DFT results

## BiBa₂SbO₄Cl₂ in Amm2, neutral point defect Bi_Ba (site 2 of 2), simulation box of 30 atoms
DFT (r2SCAN) results
total spin magnetic moment of the cell: 1 μ_B
maximum atom-resolved spin moment: 0.316 μ_B

## (100) tetragonal lanthanum dicarbide surface in I4/mmm, 9.7-Å-thick slab
DFT (PBE) results
average DOS within approximately ±0.2 eV of the Fermi level: 0.332 states/eV per atom

## arsenic selenide in C2/m, neutral point defect v_Se (site 1 of 3), simulation box of 30 atoms
hybrid DFT (HSE06) results
remark: doubtful
calculated largest spacing between adjacent energy levels near the Fermi level: 1.123 eV
calculated energy of the lowest unoccupied state relative to the highest occupied state: 1.123 eV
expt.: undoped As2Se3 (amorphous): optical gap = 1.75 eV (approximate)

## InScYN₃ in P2/m
DFT (PBEsol) results
remark: doubtful
CBM effective mass: 0.46 m0

## TiHfC₂ in P4/mmm, neutral point defect Ti_Hf, relative to the pure elements, supercell of 32 atoms
DFT (PBEsol) results
E_f: 0.2 eV

## InScO₃ in Pna2₁
hybrid DFT (HSE06) results
calculated band gap: 4.2 eV

## H2CdO2 in P-3m1, In substituting for Cd, under +1% of biaxial strain in the (0001) plane (on the ordered crystal's own axes), 1 in 6
SCAN results
calculated largest spacing between adjacent energy levels near the Fermi level: 1.633 eV
calculated energy of the lowest unoccupied state relative to the highest occupied state: 0.000 eV
expt.: H2CdO2 (P-3m1): band gap = 4.45 eV (nanostructure, 40 nm, optical absorption)

## WMoSe2S2 in P-6m2, Ta substituting for W, 1 in 4
DFT (PBE) results
remark: doubtful: it includes the strain energy of another functional's geometry
substitutional energy: -1.0 eV

## GaTeCl in Pnnm, sheet, 3L
PBE0@PBE results
VBM depth below vacuum: 7.3 eV

## (112̄0) SrBaF₂I₂ surface in R3̄m, 8.5-Å-thick slab
DFT (PBEsol) results
conduction band minimum below the vacuum level: 2.4 eV

## W₂MoS₃Te₃, sheet
hybrid DFT (HSE06) results
remark: doubtful
VBM depth below vacuum: 6.1 eV

## WTaS₂Se₂ in P6̄m2, neutral point defect v_Ta, simulation box of 24 atoms
DFT (LDA) results
remark: doubtful
average DOS within approximately ±0.4 eV of the Fermi level: 0.233 states/eV per atom